Task: estimate the GGA-PBEsol result for the Cr₅W₂ (110) surface (space group C2/m) (4.0 Å film) (remark: doubtful).
Answer: density of states N(E) averaged over approximately EF ± 0.2 eV 1.153 states/eV per atom

Task: estimate the r²SCAN result for Sn₆WMo₂ (space group C222).
Answer: ΔEf 0.34 eV atom⁻¹

Q: What does r2SCAN+rVV10 give for a neutral missing tellurium atom (v(Te)) (site 3 of 3) in MoWSTe₃ (space group P3m1) (24-atom cell) (remark: doubtful)?
A: The net μ_spin per cell is 0.125 μB and the largest single-site spin moment (m_max) is 0.032 μB.

Task: estimate the PBE+D3(BJ) result for antimony substituting for sulfur (Sb(S)) in PtSTe (space group P3m1) (16.7% Sb).
Answer: density of states N(E) averaged over approximately EF ± 0.4 eV 0.285 states/eV per atom

Q: What does PW91 give for the (001) surface of In (space group I4/mmm) (4.6 Å film) (remark: doubtful)?
A: The density of states N(E) averaged over approximately EF ± 0.2 eV is 0.822 states/eV per atom.

Q: What does HSE06@PBE give for PbSiC₂ (space group P3m1)?
A: The theoretical band gap Eg is 1.37 eV.

Task: estimate the DFT-LDA result for Zr₂TiHfO₈ (space group P-1).
Answer: cell volume per atom 11.8 Å³/atom

Task: estimate the GGA-PBE result for a neutral selenium-on-sulfur antisite defect (Se(S)) (site 2 of 3) in a sheet of ZrHf₂SeS₅ (36-atom cell, from the pure elements) (remark: doubtful: it includes the strain energy of another functional's geometry).
Answer: E_f 0.39 eV

Q: What does GGA-PBE give for the Cd₂PCl (11-20) surface (space group P3m1) (6.5 Å film)?
A: The theoretical minimum vertical band gap is 1.271 eV.

Q: What does HSE give for the lutetium(III) fluoride (11-20) surface (space group P-3m1) (5.8 Å film)?
A: The ionization potential (IP) is 9.87 eV.

Experiment gives undoped Si3N4 (cubic spinel, Fd-3m) a band gap of 4.8 eV (powder, soft X-ray absorption and emission spectroscopy).
Task: estimate the rSCAN result for Al substituting for Si in willemite-II Si3N4 (space group I-43d) (8.33% Al).
Answer: theoretical maximum bandgap in the neighbourhood of the Fermi energy 4.440 eV and theoretical occupied-unoccupied gap 0.000 eV

Q: What does GGA-PBEsol give for Ag substituting for Co in PtCoO2 (space group R-3m) (1 in 7)?
A: The energy of substitution is 4.36 eV.